{"formula": "SnZnCu2S2Te2", "sg": "Fmm2", "case": "external pressure of 4 GPa", "xc": "mBEEF", "mean atomic volume [Å³ per atom]": 22.8}
{"formula": "ordered Sn0.75Ge0.25Te", "sg": "P3m1", "xc": "LDA", "calculated band gap [eV]": 0.00}
{"formula": "ZnPd2Sc", "sg": "P4/mmm", "xc": "HSE06", "mean atomic volume [Å³ per atom]": 15.9}
{"formula": "NiTa5", "sg": "C2/m", "xc": "PET-OMat-S (machine-learned potential)", "remark": "without LO-TO splitting", "ω_max(Γ) [cm⁻¹]": 177}
{"formula": "V2CuC", "sg": "R-3m", "xc": "mBEEF", "density of states within about 0.2 eV of the Fermi energy [states/eV per atom]": 0.783, "Fermi-surface average of vF [10⁵ m/s]": 2.784}
{"formula": "W2NiAl3", "sg": "R-3m", "case": "-1.5% uniaxial strain along [0001]", "xc": "CHGNet 0.3.0 (machine-learned potential)", "remark": "without LO-TO splitting", "ω_max(Γ) [cm⁻¹]": 487}
{"formula": "ordered Sn0.5Si0.5S2", "sg": "I-4", "xc": "HSE06", "calculated band gap [eV]": 3.43}
{"formula": "RbNaMg2Bi2", "sg": "P4mm", "xc": "SG4", "mean atomic volume [Å³ per atom]": 33.0}
{"formula": "Ga2MgSe2Te2", "sg": "C2", "case": "+1% (100) biaxial strain", "xc": "PBEsol", "mean atomic volume [Å³ per atom]": 28.5}
{"formula": "GeSb2Se2Te2", "sg": "R-3m", "case": "-2% (10-10) biaxial strain", "xc": "r2SCAN", "mean atomic volume [Å³ per atom]": 26.8}
{"formula": "AuMn3N", "sg": "Pm-3m", "xc": "MACE-MPA-0 (machine-learned potential)", "remark": "not the ground state; without LO-TO splitting", "ω_max(Γ) [cm⁻¹]": 553}
{"formula": "Au5Sc", "sg": "F-43m", "case": "constrained to the YAu5 lattice", "xc": "LDA", "density of states within about 0.2 eV of the Fermi energy [states/eV per atom]": 0.588}
{"formula": "AlGa3BSb5", "sg": "Imm2", "xc": "r2SCAN", "formation energy from the elements [eV per atom]": -0.03}
{"formula": "BaIBr", "sg": "Pnma", "experiment": "band gap = 5.58 eV (measured exciton peak)", "xc": "DD-r2SCANH", "calculated band gap [eV]": 5.55}
{"formula": "Zn3SeTeS", "sg": "Cc", "xc": "Stillinger-Weber (force field)", "B0 [GPa]": 81}
{"formula": "In2Cu3Ni", "sg": "P-3m1", "case": "+2.4% (10-10) biaxial strain", "xc": "MACE-MPA-0 (machine-learned potential)", "lowest q = 0 optical phonon frequency ν_opt (minus sign if imaginary) [cm⁻¹]": 67.74}
{"formula": "Li5Mg", "sg": "P-62m", "xc": "PBEsol", "mean atomic volume [Å³ per atom]": 20.1}
{"formula": "La2TiNbGe2", "sg": "P-4m2", "case": "-1% biaxial strain in the (001) plane", "xc": "AM05", "density of states within about 0.2 eV of the Fermi energy [states/eV per atom]": 1.008, "strain energy per atom [meV/atom]": 1.811, "avg. in-plane stress (+ = tension) [GPa]": -1.396}
{"formula": "SrCa3S4", "sg": "R-3m", "xc": "SevenNet-0 (machine-learned potential)", "elastic modulus C44 [GPa]": 33.77, "ν_VRH": 0.272, "longitudinal sound velocity vl (polycrystalline) [km/s]": 5.798, "polycrystalline transverse sound velocity [km/s]": 3.246, "elastic-constant Debye temperature TD [K]": 370.8}
{"formula": "B3 CaTe", "case": "external pressure of 1.5 GPa", "experiment": "CaTe (Fm-3m) at ambient pressure: optical gap = 4.1 eV", "xc": "TASK", "calculated band gap [eV]": 4.69}
{"formula": "AgLi2PS4", "sg": "I-42m", "case": "+2.25% shear strain between [100] and [001]", "xc": "HSE06", "average nearest-neighbor distance [Å]": 2.208, "minimum distance from Ag to its nearest neighbors [Å]": 2.611, "longest Ag–neighbour distance in the first coordination sphere [Å]": 2.620}
{"formula": "PbO", "sg": "Fm-3m", "experiment": "PbO (P4/nmm): smallest direct gap = 2.84 eV (300 K, optical absorption)", "xc": "PBEsol", "remark": "doubtful: the gap is so narrow that the bands may be crossed or inverted", "calculated smallest valence-to-conduction band gap at the same k-point [eV]": 0.022}
{"formula": "ordered KLiSe0.5Te0.5", "sg": "P4mm", "case": "ε_[110] = -2.4%, uniaxial", "xc": "HSE06", "remark": "without LO-TO splitting", "ω_max(Γ) [cm⁻¹]": 356}
{"formula": "Pt3Cd", "sg": "Pm-3m", "xc": "r2SCAN+SOC", "density of states within about 0.2 eV of the Fermi energy [states/eV per atom]": 0.880}
{"formula": "CaO2", "sg": "Immm", "xc": "vdW-DF-cx", "calculated smallest valence-to-conduction band gap at the same k-point [eV]": 2.265}
{"formula": "BaHN", "sg": "I4mm", "xc": "PBEsol", "mean atomic volume [Å³ per atom]": 16.8}
{"formula": "ordered Hf0.5Zr0.5TaSi", "sg": "Fmm2", "xc": "HSE06", "mean atomic volume [Å³ per atom]": 17.2}
{"formula": "ordered SiS0.5Te0.5Se", "sg": "Cm", "xc": "r2SCAN+rVV10", "energy of mixing ΔE_mix (reference states: Si2SSe3 and Si2STe3, both in space group Cm) [meV/atom]": 10.36}
{"formula": "ordered GeBiTe0.5Se2.5", "sg": "Cm", "xc": "r2SCAN+D3(BJ)", "formation energy from the elements [eV per atom]": -0.34}
{"formula": "MgCd5HfO8", "sg": "Immm", "xc": "HSE06", "remark": "doubtful: it includes the strain energy of another functional's geometry", "energy of mixing ΔE_mix (reference states: Mg6HfO8 and Cd6HfO8, both in space group Fm-3m) [meV/atom]": 26.16}
{"formula": "Ba3InO", "sg": "Pm-3m", "case": "+1% biaxial strain in the (001) plane", "xc": "r2SCAN", "mean atomic volume [Å³ per atom]": 33.7}
{"formula": "CdPdMgBa", "sg": "R3m", "xc": "PBEsol", "elastic-constant Debye temperature TD [K]": 183.8}